At the WC level, BaNiCu2 (R-3m) shows a formation enthalpy of 0.05 eV atom⁻¹. At the rVV10 level, Hf2ZrSeTe5 (P3m1) (at 8 GPa) shows a softest optical mode frequency at q = 0 (negative if unstable) of 32.47 cm⁻¹. At the hybrid DFT (HSE06) level, orthorhombic In$_{4}$NAs$_{3}$ (Amm2) (remark: without LO-TO splitting) shows a highest Γ-point phonon frequency of 447 cm⁻¹. According to PBEsol+U, cubic aluminum niobate (AlNbO$_{4}$) (F$\bar{4}$3m) (remark: doubtful) has a hole effective mass (harmonic mean over directions) of 2.322 m₀. According to PET-OMAD-S (machine-learned potential), hexagonal NbTaRuC (P$\bar{6}$m2) has a shear modulus (VRH average) of 93.87 GPa, a Young's modulus (Voigt–Reuss–Hill average) of 250.2 GPa, a single-crystal elastic constant C11 of 416.7 GPa, a single-crystal elastic constant C12 of 140.0 GPa, a single-crystal elastic constant C13 of 168.2 GPa and a single-crystal elastic constant C33 of 459.7 GPa. According to DFT (PBEsol), cubic PtAg$_{3}$ (Pm$\bar{3}$m) (+1% uniaxial strain along [111]) has a mean density of states in a window of roughly ±0.2 eV centred on E$_{F}$ of 0.334 states/eV per atom, an average Fermi velocity of 8.476 10⁵ m/s, an energy relative to the unstrained structure of 0.699 meV/atom and a uniaxial normal stress (compression negative) of 1.534 GPa. According to BEEF-vdW, PdRhIn2 (Fm-3m) has a bulk modulus B$_{0}$ of 120 GPa. According to DFT (r2SCAN), tetragonal HgZn$_{4}$Te$_{5}$ (I$\bar{4}$m2) (+2.4% shear strain between [100] and [001]) has a theoretical E$_{g}$ (direct) of 1.106 eV. At the PET-OMat-S (machine-learned potential) level, SiPt (Pm-3m) shows a cell volume per atom of 14.5 Å3/atom. In experiments on SiPt (Pnma), the volume is 14.95 Å³/atom (diffraction). According to SOGGA, trigonal RbLiPtF$_{6}$ (P312) (remark: without LO-TO splitting) has a highest Γ-point phonon frequency of 588 cm⁻¹. At the DD-RSH-CAM level, orthorhombic GaAlN$_{2}$ (Pmn2$_{1}$) (-4.5% biaxial strain in the (001) plane, other dimensions held) shows a theoretical electronic band gap of 5.46 eV. At the Hartree-Fock level, tetragonal AgZn$_{2}$GaSe$_{4}$ (I$\bar{4}$2m) (+2.4% uniaxial strain along [110], other dimensions held) shows a softest optical mode frequency at q = 0 (negative if unstable) of 55.95 cm⁻¹. At the DFT (LDA) level, monoclinic SrBiSe$_{3}$ (C2/m) shows a cell volume per atom of 31.4 Å3/atom. According to DFT (r2SCAN), tetragonal BaCaMg (I4mm) (+2% biaxial strain in the (110) plane) has a mean density of states in a window of roughly ±0.2 eV centred on E$_{F}$ of 1.072 states/eV per atom, an average Fermi velocity of 3.327 10⁵ m/s, an energy relative to the unstrained structure of 4.098 meV/atom and a mean in-plane stress σ$_{∥}$ (positive = tensile) of 0.723 GPa. At the DFT (PBEsol) level, TiAg2Zn (I4/mmm) shows a cell volume per atom of 15.7 Å3/atom. According to PET-MAD-S 1.6 (machine-learned potential), CaSc2Au3 (P4/mmm) has a formation enthalpy of -0.85 eV atom⁻¹. At the hybrid DFT (HSE06) level, rhombohedral BaCu$_{4}$P$_{2}$ (R$\bar{3}$m) shows a cell volume per atom of 16.9 Å3/atom. At the hybrid DFT (HSE06) level, orthorhombic TiTaWMo (Pmmm) (remark: without LO-TO splitting) shows a highest Γ-point phonon frequency of 269 cm⁻¹. At the optB86b-vdW level, orthorhombic Rb$_{2}$Li$_{2}$MgZnSe$_{4}$ (C222) (remark: doubtful) shows a hole effective mass (harmonic mean over directions) of 1.089 m₀. According to DFT (PBEsol), AgCuAl6 (Fm-3m) has a cell volume per atom of 15.6 Å3/atom. According to r2SCAN+D3(BJ), tetragonal ZrSe (P4/nmm) has a cell volume per atom of 20.2 Å3/atom. At the Stillinger-Weber (force field) level, orthorhombic Zn$_{5}$S$_{2}$Se$_{3}$ (Imm2) shows a cell volume per atom of 21.7 Å3/atom. According to EAM (force field), rhombohedral CoAl$_{4}$ (R$\bar{3}$m) has a single-crystal elastic constant C44 of 32.42 GPa, a Voigt-Reuss-Hill Poisson ratio ν$_{VRH}$ of 0.307, an isotropic aggregate V$_{P}$ of 5.928 km s⁻¹, a shear sound speed (polycrystalline) of 3.131 km s⁻¹ and a Θ$_{D}$ (elastic) of 418.1 K. According to DFT (r2SCAN), trigonal Sn$_{6}$STe$_{5}$ (P$\bar{3}$m1) (-4.5% biaxial strain in the (10-10) plane) (remark: doubtful) has an energy relative to the unstrained structure of 28.53 meV/atom.